DFT results

AM05 run on Hf3W3Ga2 (R32), +1.5% biaxial strain in the (0001) plane finished: calculated bandgap energy = 0.00 eV
DFT-r2SCAN run on indium bismuthide (F-43m), under biaxial strain of -1.6% in the (110) plane finished: calculated bandgap energy = 0.00 eV
DFT (LDA) run on PbSrZr2O6 (Amm2) finished: calculated bandgap energy = 3.48 eV
DFT-PBEsol run on indium monoselenide (P6_3/mmc) finished: calculated bandgap energy = 0.00 eV; vs expt.: InSe (R3m): band gap = 1.35 eV (at an unstated temperature, from exciton peaks in transmission)
revTPSS run on InGa2AlO6 (R3) finished: calculated bandgap energy = 2.73 eV
HSE06@PBE run on HgZnCl4, 2D form, +3% in-plane uniaxial strain perpendicular to the shortest lattice vector, other dimensions fixed finished: calculated bandgap energy = 3.82 eV
PBE0@PBE run on Ga2SeS (P-3m1) finished: calculated bandgap energy = 2.67 eV
revPBE run on magnesium zirconate (Pm-3m) finished: calculated bandgap energy = 0.82 eV
r²SCANh run on LiVF3 (R-3) finished: calculated bandgap energy = 4.49 eV
DFT-PBEsol run on GaInAs2 (P3m1), cell parameters taken from GaInP2 finished: calculated bandgap energy = 0.18 eV; vs expt.: unstrained Ga0.5In0.5As (alloy, F-43m): band gap = 0.81 eV
DFT-PBE run on Co2AgAl2 (I4/mmm) finished: calculated bandgap energy = 0.00 eV
GFN1-xTB (tight binding) run on SnSi4C5 (P3m1), +1.5% [11-20] uniaxial strain finished: calculated bandgap energy = 1.79 eV